| Crystal | Symmetry | Theory | Heat of formation [eV atom⁻¹] | measured |
|---|---|---|---|---|
| LiPF6 | R-3 | r2SCAN+rVV10 | -3.0 | formation enthalpy = -2296 kJ/mol (298.15 K) |
| triclinic ZnCu2SiTeS3 | P1 | r2SCAN+rVV10 | -0.5 | - |
| HoTaC2 | R-3m | DFT-PBEsol | -0.6 | - |
| Ag5Hg4P8Cl5 | C2/m | r2SCAN+rVV10 | -0.4 | - |
| Al3O3N | R-3m | DFT (r2SCAN) | -2.8 | - |
| hexagonal ZnNiY2Si2 | P-6m2 | DFT (r2SCAN) | -0.8 | - |
| Ruddlesden–Popper Ti2Sr3O7 | - | r2SCAN+U | -3.4 | - |
| hexagonal CaAs | P-62m | r2SCAN+rVV10 | -1.3 | - |
| NiSbSe | P213 | DFT (r2SCAN) | -0.3 | - |
| triclinic Ba2V2O7 (barium divanadate) | P-1 | r2SCAN+U | -3.0 | - |
| cubic Cu6DyKO8 | Pm-3 | r2SCAN+U | -1.3 | - |
| trigonal In2Ca2SeS4 | P-3m1 | rev-vdW-DF2 | -1.3 | - |